DFT results

formula & space group & functional & volume per atom [A^3/atom] & measured \\
\hline
barium technetium hydride (Ba₂TcH₇) & Cm, No. 8 & HISS+SOC & 14.1 & - \\
intermetallic PdIn & P2₁3, No. 198 & r²SCAN & 17.9 & - \\
Mg₆SiO₈ & Fm3̄m, No. 225 & r²SCAN & 9.6 & - \\
AlAsO₄ & F4̄3m, No. 216 & HSE & 19.8 & AlAsO4 (P3121): volume = 13.66 Å³/atom (diffraction) \\
ZnGa2S2Te2 & C2 & HISS & 25.7 & - \\
intermetallic AgCuAl₂ & Cmme, No. 67 & LDA & 14.3 & - \\
cesium lithium hafnium selenide (Cs₂Li₂HfSe₄) & C222, No. 21 & GGA-PBEsol & 30.7 & - \\
Cs₂KRbAgAuP₂ & P1, No. 1 & GGA-PBEsol & 31.0 & - \\